Simulation summary

Ba3SrTa2O9 (space group P-3m1) (+2.4% biaxial strain in the (10-10) plane) was studied in PET-OMat-S (machine-learned potential), where its average volume per atom equals 17 Å3/atom. When unstrained Ba3SrTa2O9 (P63/mmc) is measured, the volume is 16.34 Å³/atom (diffraction).